Calculated properties

formula & space group & system & functional & remark & result & experimental value \\
\hline
Al$_4$SiSnTe$_2$ & #82 & - & r²SCAN & - & hole effective mass (harmonic mean over directions) 0.244 m0 & - \\
AsBaBrCa & #166 & - & GGA-PBEsol & - & lowest q = 0 optical phonon frequency ν$_{opt}$ (minus sign if imaginary) 46.90 1/cm; orientationally averaged electronic relative permittivity ε$_r$,∞ 5.573; zero-frequency electronic refractive index (directional average) 2.361; birefringence (n$_e$ − n$_o$) -0.116 & - \\
MnS2 & P63mc & spins parallel & r2SCAN+rVV10 & - & mean atomic volume 18.3 A^3/atom & MnS2 (Pa-3): volume = 18.76 Å³/atom (diffraction) \\
AlAu$_3$La$_2$Sn$_4$ & #115 & - & GGA-PBEsol & - & mean atomic volume 23.8 A^3/atom & - \\
Cu$_7$S$_5$SeTe & #160 & at 6 GPa & PET-MAD-S 1.6 (machine-learned potential) & - & mean atomic volume 17.5 A^3/atom & - \\
GaY & #63 & - & AM05 & doubtful: it includes the strain energy of another functional's geometry & formation energy per atom -0.69 eV per atom & formation enthalpy = -140 kJ/mol (powder, high-temperature direct synthesis calorimetry) \\
GaHg$_2$RbTe$_4$ & #23 & - & GW (G0W0@PBEsol) & - & computed electronic band gap 1.90 eV & - \\
Mg$_4$Pd$_2$Y$_3$ & #12 & - & PET-OMAD-S (machine-learned potential) & without LO-TO splitting & highest-frequency Γ mode without LO–TO splitting 272 1/cm & - \\
C10H4Bi2S2 & P21/c & - & r2SCAN+D3(BJ) & - & electronic density of states near the Fermi level (within about 0.4 eV) 0.093 states/eV per atom & - \\
C$_4$H$_{10}$N$_4$Se$_2$ & #14 & - & r2SCAN+D3(BJ)-ATM & - & orientationally averaged electronic relative permittivity ε$_r$,∞ 3.348; zero-frequency electronic refractive index (directional average) 1.830 & - \\
MnFe2Sn3 & Cmmm & - & LAK & - & net spin moment 1.33 μB/atom & - \\
Cr$_9$Hf$_2$Sc & #166 & - & GGA-PBEsol & - & formation energy per atom 0.05 eV per atom & - \\
Al$_4$CoFeIr$_4$Ni$_2$Zr$_4$ & #121 & +3% biaxial strain in the (001) plane & GGA-PBEsol & - & out-of-plane strain ε$_⊥$ for the (001) orientation -3.981 % & - \\
Ga$_4$SiSr$_2$Zn$_3$ & #115 & +1.6% biaxial strain in the (001) plane & TM & doubtful & electronic density of states near the Fermi level (within about 0.2 eV) 0.280 states/eV per atom & - \\
CTaZr$_2$ & #65 & - & GGA-PBEsol & - & formation energy per atom -0.30 eV per atom & - \\
As$_2$CuNa$_2$Ni & #187 & - & HSE & - & electronic density of states near the Fermi level (within about 0.2 eV) 0.479 states/eV per atom & - \\
AuGa$_{12}$PtSr$_2$ & #139 & - & HSE03 & - & electronic density of states near the Fermi level (within about 0.4 eV) 0.250 states/eV per atom & - \\
UPdSb2 & P4/nmm & +3% biaxial strain in the (001) plane, other dimensions held & r²SCAN & - & net spin moment 0.00 μB/atom & - \\
Te$_8$TiV$_3$ & #166 & spins up-up-down & LDA & - & net spin moment 0.09 μB/atom & - \\
ordered Sn$_{0.2}$Ge$_{0.8}$Se & #71 & +1% uniaxial strain along [001] & r²SCAN & - & unit-cell edge length a 4.003 Å; unit cell dimension b 5.709 Å; unit-cell edge length c 20.42 Å; theoretical density 5.723 g/cm^3; mean nearest-neighbour (NN) spacing 2.788 Å; shortest bond length from Se to its first coordination sphere 2.762 Å & - \\
ZnGeS3 & R-3 & - & HSE & - & formation energy per atom -0.38 eV per atom & - \\
PtPdSn4 & P4/mmm & - & SCAN & - & computed electronic band gap 0.00 eV & - \\
MnNiY & #51 & - & GGA-PBEsol & - & lowest q = 0 optical phonon frequency ν$_{opt}$ (minus sign if imaginary) 98.03 1/cm & - \\
C4H12Br4FeAs & F-43m & at 2 GPa & r2SCAN+rVV10 & - & mean atomic volume 13.1 A^3/atom & - \\